Experiment gives GeTe (R3m) a bulk modulus of 36.7 GPa (resonant ultrasound spectroscopy at room temperature). We ran OFR2, Reuss's bound, as under hydrostatic pressure on alpha-GeTe [R3m, no. 160] and found that its bulk modulus is 36 GPa.